Simulation summary

SCAN gives Ga4Al4N7P (No. 8) ((010) biaxial strain, ε = -1.2%) a calculated band gap Eg of 0.48 eV.

GFN1-xTB (tight binding) predicts that W4S3Se5 (No. 156) ((0001) biaxial strain, ε = +2%) has a calculated band gap Eg of 1.05 eV.

PBE predicts that CdZn5O6 (Pmm2) (+2.4% biaxial strain in the (001) plane, other dimensions held) has a hole effective mass (harmonic mean over directions) of 0.199 mₑ and a mean biaxial stress (tension positive) of 5.576 GPa.

GFN1-xTB (tight binding) predicts that rock-salt lead telluride ((001) biaxial strain, ε = -0.5%) has a strain energy per atom of 1.475 meV/atom and a mean biaxial stress (tension positive) of -1.580 GPa.

PBEsol predicts that MgCdZn2S4 (No. 156) (uniaxially strained by -2% along [0001]) has an effective mass of electrons of 0.16 mₑ.

LDA predicts that HgSb3 (Pm-3m) has a mean atomic volume of 25.4 A^3/atom.

r2SCAN predicts that Ba2Mn3As2O2 (No. 139) (remark: not the ground state; doubtful) has a DOS near EF (about ±0.2 eV) of 0.447 states/eV per atom.

PBEsol gives Y2NiMnO6 (P-6m2) a total magnetic moment per atom of 0.38 μ_B/atom. When Y2NiMnO6 (P21/c) is measured, the saturation moment per atom is 0.497 μB (polycrystal, 5 K, magnetization up to 5 T).

rigid-ion Morse (force field) gives LiNbO3-type magnesium metasilicate (uniaxially strained by -2.4% along [1-100]) a lowest q = 0 optical phonon frequency ν_opt (minus sign if imaginary) of 203.7 cm^-1.

WC predicts that matlockite (PbFCl) (No. 129) has a hole effective mass (harmonic mean over directions) of 1.526 mₑ.

PBE+U predicts that SrNiInF7 (No. 15) has a unit-cell parameter a of 9.503 angstrom, a lattice parameter b of 9.471 angstrom, a length of lattice vector c of 7.656 angstrom and an angle β between the conventional lattice vectors a and c of 128.0 °.

PBEsol predicts that Li2PtGa (F-43m) has a DOS near EF (about ±0.2 eV) of 0.338 states/eV per atom, a mean Fermi velocity ⟨vF⟩ of 8.710 10⁵ m/s, a Voigt–Reuss–Hill shear modulus of 35.88 GPa, an isotropic Young's modulus in the Voigt–Reuss–Hill (VRH) scheme of 95.24 GPa, a single-crystal elastic constant C11 of 111.0 GPa and a single-crystal elastic constant C12 of 82.30 GPa.